DFT results

| crystal | symmetry | system | theory | remark | result | experimental value |
|---|---|---|---|---|---|---|
| (010) ordered Sc$_{0.5}$Ga$_{0.5}$N surface | Pmmn | d$_{slab}$ = 4.5 Å | LDA | - | ionization energy 4.51 eV | - |
| Ti$_{3}$C$_{2}$F | P$\bar{4}$m2 | N replacing C ($\mathrm{N_{C}}$), 25% N doping | PBEsol | - | density of states within about 0.4 eV of the Fermi level 0.754 states/eV per atom | - |
| Ni2GaAs | Pmn21 | (100) surface, 3.5 Å film | PBEsol | - | density of states within about 0.2 eV of the Fermi level 0.868 states/eV per atom | - |
| (100) LaNi$_{2}$P$_{2}$ surface | I4/mmm | d$_{slab}$ = 4.0 Å | PBEsol | - | density of states within about 0.2 eV of the Fermi level 0.587 states/eV per atom | - |
| BiSbS$_{3}$ | P2$_{1}$/m | - | LDA | doubtful | hole mass (harmonic mean over directions) 0.350 m_e | - |
| ordered Sn$_{0.5}$Ge$_{0.5}$Se$_{2}$ | P$\bar{3}$m1 | neutral Se-site vacancy ($\mathrm{V_{Se}}$) (next to 3 Ge), 24-atom supercell, referenced to the pure elements | PBE+D3(BJ) | - | defect formation energy 0.78 eV | - |
| wurtzite HgTe | P63mc | (10-10) surface, 12.0 Å film | HSE03 | - | electron affinity 4.32 eV | HgTe (F-43m): electron affinity 5.5 eV |
| ordered W$_{0.5}$Mo$_{0.5}$STe | Cm | - | PBE+D3(BJ) | - | lattice constant a 12.93 Å; lattice constant b 3.323 Å; lattice constant c 5.757 Å; density 8.137 g/cm³; mean distance to the nearest neighbour 2.511 Å; β of the conventional cell 98.56 ° | - |
| (11$\bar{2}$0) alpha-Ti surface | P6$_{3}$/mmc | d$_{slab}$ = 5.8 Å | LDA | - | work function 2.69 eV | Ti (hcp, P63/mmc): work function 4.33 eV |
| YAl4N5 | C2/m | (100) surface, 13.0 Å film | LDA | - | electron affinity 5.42 eV | - |
| Si$_{4}$Ge$_{3}$C | R3m | Ga replacing Si ($\mathrm{Ga_{Si}}$) (site 2 of 2), biaxial ε$_{∥}$ = +3% on (111), doping level 1/16 | PBEsol | - | substitution energy 0.17 eV | - |
| ordered Cd$_{0.25}$Hg$_{0.75}$Te | P$\bar{4}$3m | - | optB88-vdW | - | calculated band gap 0.00 eV | - |
| MgBeO2 | P3m1 | (11-20) surface, 10.5 Å film | PBE | - | ionization energy 5.23 eV | - |
| (110) MgHg$_{2}$ surface | I4/mmm | d$_{slab}$ = 11.1 Å | PBE | - | density of states within about 0.2 eV of the Fermi level 0.347 states/eV per atom | - |
| PbF$_{4}$ | I4/mmm | - | r²SCAN+D3(BJ) | - | mean electron mass 0.66 m_e | - |
| RbCd4As3 | C2/m | - | PET-OMAD-S (machine-learned potential) | - | volume 26.5 Å³/atom | RbCd4As3 (R-3m): volume 26.70 Å³/atom (200 K, diffraction) |
| Ti$_{2}$Si$_{2}$N$_{4}$SO | Cm | - | PBE | - | density 3.158 g/cm³; mean distance to the nearest neighbour 1.797 Å; lattice constant a 5.336 Å; lattice constant b 9.855 Å; lattice constant c 5.192 Å; β of the conventional cell 99.57 ° | - |
| TiO$_{2}$ | - | (100) slab, around 9 angstroms thick, outermost oxygen swapped out for sulfur | RPBE | - | ionization energy 6.20 eV | - |
| HfGeO4 | I41/a | (001) surface, 5.3 Å film | PBE0@PBE | - | calculated band gap 5.85 eV | - |
| Sb$_{2}$Se$_{3}$ | Pnma | - | LDA | - | mean electron mass 0.16 m_e | electron mass 2.2 m_e |
| ZnSnP2 | P-4m2 | neutral Sn vacancy, 32-atom cell | PBE | - | mean outward shift of the defect site's first shell of neighbours -0.063 Å; largest shift of a host atom 0.064 Å | - |
| TiMoWSnS8 | P-1 | - | r²SCAN+rVV10 | doubtful: it includes the strain energy of another functional's geometry | energy of formation -0.84 eV/atom | - |
| Ga6Te2SeS3 | - | sheet | PBE | - | energy of formation -0.53 eV/atom | - |
| C | - | F substitutional ($\mathrm{F_{C}}$) in a sheet, substitution level 1/32 | HSE06 | - | work function 4.94 eV | - |